Simulation summary

compound & symmetry & system & experiment & method & remark & result \\
\hline
CoNiAl & I4mm & +3% uniaxial strain along [110], other dimensions held & - & SevenNet-l3i5 (machine-learned potential) & doubtful: it relaxed to a cell whose proportions differ from the given one's by over 8% & strain energy 8.121 meV/atom; uniaxial tensile stress (negative in compression) 7.227 GPa \\
Ge2Bi2Te5 & R3m & - & - & LDA & - & mean atomic volume 30.3 Å3/atom \\
ordered In0.5Ga0.25Al0.25P & P-4m2 & - & - & PBEsol & - & effective mass of electrons 0.12 m0 \\
RuFe3Sn4 & R3 & - & - & PBEsol & - & density of electronic states g(E) within roughly 0.2 eV on either side of the Fermi level 0.960 states/eV per atom; electron spin polarization in an energy window around EF -68.20 %; largest atomic spin magnetic moment 1.668 μB \\
Mo2Co3Ni3 & P4mm & - & - & SCAN & - & density of electronic states g(E) within roughly 0.2 eV on either side of the Fermi level 1.119 states/eV per atom \\
K2PtSi2 & P-3m1 & - & - & PBE & - & formation energy per atom -0.03 eV per atom \\
yttrium hexaboride & Pm-3m & - & bulk modulus = 165.9 GPa (cubic CaB6-type, 300 K, synchrotron X-ray diffraction in diamond anvil cell) & MACE-MPA-0 (machine-learned potential) & - & bulk modulus B 168 GPa \\
double perovskite Ba2ScNbO6 & - & -0.8% biaxial strain in the (001) plane & - & PET-OMat-S+D3(BJ) (machine-learned potential) & - & mean atomic volume 14.0 Å3/atom \\
ordered Ga0.5Al0.5N & P3m1 & +2% biaxial strain in the (0001) plane, other dimensions held & - & PET-OMat-S (machine-learned potential) & - & strain energy 12.35 meV/atom; ⟨σ∥⟩ (tension positive) 8.473 GPa \\
SnSiO4 & C2221 & - & - & r2SCAN & - & mean atomic volume 16.1 Å3/atom \\
ReSSe & R3m & - & - & optB88-vdW & - & density of electronic states g(E) within roughly 0.2 eV on either side of the Fermi level 0.972 states/eV per atom; average vF 2.426 10⁵ m/s; G_Hill 18.11 GPa; Hill Young's modulus EH 47.16 GPa; elastic tensor component C11 74.92 GPa; elastic tensor component C12 13.87 GPa \\
Ga2AlN3 & P3m1 & +2% biaxial strain in the (11-20) plane, other dimensions held & - & PET-OMAD-S (machine-learned potential) & - & strain energy 11.85 meV/atom; ⟨σ∥⟩ (tension positive) 8.233 GPa \\
ordered Sc0.8In0.2N & I4/mmm & - & - & r2SCAN & - & mean atomic volume 11.6 Å3/atom \\
GeAs2S2Te2 & I-4m2 & - & - & r2SCAN & - & density of electronic states g(E) within roughly 0.2 eV on either side of the Fermi level 0.328 states/eV per atom \\
Mn3Fe3SnGe & P-6m2 & at 10 GPa & - & PBEsol & - & density of electronic states g(E) within roughly 0.2 eV on either side of the Fermi level 0.816 states/eV per atom; electron spin polarization in an energy window around EF 15.88 %; largest atomic spin magnetic moment 1.665 μB \\
Al3P2As & I-4m2 & - & - & PBEsol & - & elastic tensor component C13 62.20 GPa; elastic tensor component C33 120.4 GPa; elastic tensor component C44 56.62 GPa; νH 0.274; Vickers hardness (empirical model) 6.581 GPa; longitudinal wave speed cL in a polycrystal 7.025 km s⁻¹ \\
Hf3Ge3N8 & R-3m & - & - & PBE & - & bulk modulus B 195 GPa \\
SrMn2As2 & P-3m1 & - & - & PBEsol & - & mean atomic volume 21.1 Å3/atom \\
aluminum orthotantalate & P-4m2 & at 16 GPa & - & PBE & - & calculated minimum direct energy gap 3.155 eV \\
ordered HfS1.25Te0.75 & Pm & +3% uniaxial strain along [010] & - & PBE+D3(BJ) & - & density of electronic states g(E) within roughly 0.4 eV on either side of the Fermi level 0.111 states/eV per atom; strain energy 5.715 meV/atom; uniaxial tensile stress (negative in compression) 2.746 GPa \\
trirutile ferrous tantalate & - & spins alternating (001) planes & - & PBEsol & doubtful: the gap is so narrow that the bands may be crossed or inverted & calculated VBM–CBM gap 0.09 eV \\
BiFeO3 & P4mm & - & BiFeO3 (R3c): volume = 12.47 Å³/atom (295 K, diffraction) & rev-vdW-DF2 & - & mean atomic volume 13.1 Å3/atom \\
VMo2NbO8 & Pmmm & at 12 GPa & - & r2SCAN & doubtful & cell length a 2.750 Å; b-axis lattice constant 6.721 Å; lattice parameter c 6.788 Å; ρ 6.138 g/cm^3; average nearest-neighbor distance ⟨dNN⟩ 1.934 Å; minimum distance from V to its nearest neighbors 1.920 Å \\
ZnSe & P6422 & - & ZnSe (cubic, F-43m): band gap = 2.67 eV (300 K) & LDA & - & calculated VBM–CBM gap 0.50 eV \\
Mn2BiCl & P3m1 & - & - & r2SCAN & - & magnetic moment 0.00 μB per atom \\
Mo2Ni & P-3m1 & - & - & LDA & - & density of electronic states g(E) within roughly 0.2 eV on either side of the Fermi level 1.049 states/eV per atom; average vF 3.814 10⁵ m/s \\
HfSSe & C2/m & - & - & rev-vdW-DF2 & - & mean atomic volume 23.8 Å3/atom \\
K2NaAlF6 & Fm-3m & -2% biaxial strain in the (111) plane & - & HSE03 & - & calculated VBM–CBM gap 9.26 eV \\
TiTaC2 & P4/mmm & - & - & r²SCAN+rVV10 & - & mean atomic volume 10.6 Å3/atom \\
KLaCr2O6 & P4/mmm & at 2 GPa & - & PBEsol & - & density of electronic states g(E) within roughly 0.2 eV on either side of the Fermi level 0.516 states/eV per atom; electron spin polarization in an energy window around EF 98.89 %; largest atomic spin magnetic moment 1.899 μB \\
Al4AsP3 & P-43m & - & - & HSE06 & - & calculated VBM–CBM gap 2.00 eV \\
ZnGa2Se4 & Aem2 & - & - & PET-OMat-S (machine-learned potential) & - & energy relative to the I-4 ordering 10.85 meV/atom \\